Formula, Symmetry, Case, Functional, Remark, Result, lab value
cubic Si5C3, P-43m, -, r²SCAN+rVV10, -, bulk modulus B0 171 GPa, -
monoclinic AlB3Sb2As2, Pm, -, PBEsol, -, calculated band gap 0.00 eV, -
monoclinic Bi3SbTe6, Pm, "two-dimensional (2D) nanosheet, layer count 1", rev-vdW-DF2, -, conduction-band effective mass 0.09 m_e, -
monoclinic GeP, C2/m, "two-dimensional (2D) nanosheet, layer count 1", PBE+D3, -, conduction-band effective mass 0.26 m_e, -
tetragonal Al3ZnNi3Fe, P4mm, "(110) facet, film thickness 10.3 Å", PBE, -, DOS near EF (about ±0.2 eV) 0.663 states/eV per atom; spin polarization P close to the Fermi level -16.80 %; max. atomic spin moment ms 2.038 Bohr magnetons, -
trigonal Si, P-3m1, -, HSEsol, -, calculated maximum gap around the Fermi energy 1.112 eV; calculated energy of the lowest unoccupied state relative to the highest occupied state 1.112 eV, Si (Fd-3m): band gap 1.1 eV (bulk)
orthorhombic RuTiCa2Ba2O8, Amm2, -, PBE, -, volume per atom 14.2 Å^3/atom, -
orthorhombic Y2O3, Pbcn, "(010) facet, film thickness 5.8 Å", rSCAN, -, CBM depth below vacuum 2.54 eV, Y2O3 (Ia-3): electron affinity 1.84 eV
Cd2SeTe, R3m, "neutral Te vacancy, 28-atom cell, from the pure elements", PBE, doubtful: it includes the strain energy of another functional's geometry, defect formation enthalpy ΔHf 1.42 eV, -
anatase HfO2, -, "(100) facet, film thickness 4.0 Å", r²SCAN, -, CBM depth below vacuum 2.58 eV, HfO2 (phase not stated): electron affinity 2.7 eV
wurtzite AlN, -, "(10-10) facet, film thickness 16.3 Å", r²SCAN, -, average distance from each atom to its closest neighbor 1.852 Å; vertical distance between the film's topmost and bottommost nuclei 14.24 Å; minimum nearest-neighbour distance 1.760 Å, -
tetragonal Al3CuRu, I4mm, "Pb(Al) (next to 2 Al, 4 Cu and 4 Ru), substitution level 1/15", optB88-vdW, doubtful, DOS near EF (about ±0.4 eV) 0.345 states/eV per atom, -
tetragonal K4I2BrCl, I4/mmm, -, PBEsol, -, bulk modulus B0 17 GPa, -
rhombohedral CoPtO2, R-3m, "V(Co)^{0}, 28-site supercell", PBEsol, -, mean radial shift ⟨Δr⟩ of the defect's first neighbours (negative if inward) 0.081 Å; largest host-atom relaxation distance 0.083 Å, -
orthorhombic Hg3CdBr8, Pmm2, -, LDA, -, orientationally averaged effective hole mass (harmonic average) 0.537 m_e, -
BiAsSeTe2, R3m, "sheet, 1 layer", r²SCAN+D4, doubtful, CBM depth below vacuum 4.38 eV, -
ferroelectric NaNO2, -, "(100) facet, film thickness 3.5 Å", SevenNet-0 (machine-learned potential), -, surface formation energy 0.21 J/m², -
rhombohedral BeGePAs, R3m, -, LDA, doubtful: it includes the strain energy of another functional's geometry, formation energy -0.14 eV per atom, -
L21 CrCo2Si, -, "Sn(Si), substitution level 1/8", AM05, -, DOS near EF (about ±0.4 eV) 0.787 states/eV per atom; max. atomic spin moment ms 2.151 Bohr magnetons, -
wurtzite InN, P63mc, "(10-10) surface, 12.3 Å film", PBE, doubtful: it includes the strain energy of another functional's geometry, surface formation energy 1.26 J/m², -
tetragonal ZnMg3O4, P4/mmm, "(110) facet, film thickness 6.4 Å", HSE06, -, calculated band gap 3.79 eV, -
cubic AlFeCo2, Fm-3m, "(110) facet, film thickness 8.0 Å", PBEsol, -, DOS near EF (about ±0.2 eV) 0.711 states/eV per atom; spin polarization P close to the Fermi level -26.76 %; max. atomic spin moment ms 2.697 Bohr magnetons, -
rhombohedral BiAlO3, R-3, "(11-20) facet, film thickness 5.0 Å", HSE03, -, calculated Eg (direct) 3.818 eV, -
orthorhombic GaInN2, Pmc21, "(010) facet, film thickness 5.9 Å", HSE06@PBE, -, calculated Eg (direct) 1.745 eV, "In0.5Ga0.5N (alloy, wurtzite, P63mc): band gap 1.75 eV (film, 295 K, optical absorption)"
V2N, I41/amd, "(110) surface, 4.2 Å film", vdW-DF2, -, DOS near EF (about ±0.2 eV) 1.134 states/eV per atom, -
PbSiGe2, Cm, "(010) surface, 8.4 Å film", PBE, -, average distance from each atom to its closest neighbor 2.523 Å; vertical distance between the film's topmost and bottommost nuclei 7.262 Å; minimum nearest-neighbour distance 2.396 Å, -
monoclinic SnGeSi2O8, C2, -, LDA, -, conduction-band effective mass 0.52 m_e, -
orthorhombic ZrTiCrN3, Imm2, -, MACE-MPA-0 (machine-learned potential), -, bulk modulus B0 223 GPa, -
ZrO2, -, "(010) film, about 8 Å thick", PBE, -, CBM depth below vacuum 1.67 eV, -
monoclinic SnBaS2, P21/c, -, PBEsol, -, volume per atom 28.0 Å^3/atom, volume 28.57 Å³/atom (diffraction)
monoclinic PtSn2S3Se3, Cm, "two-dimensional (2D) nanosheet, layer count 1", rVV10, doubtful, CBM depth below vacuum 4.99 eV, -
SrCaScRuO6, R3, -, PBE, -, total magnetic moment per atom 0.30 μ_B/atom, -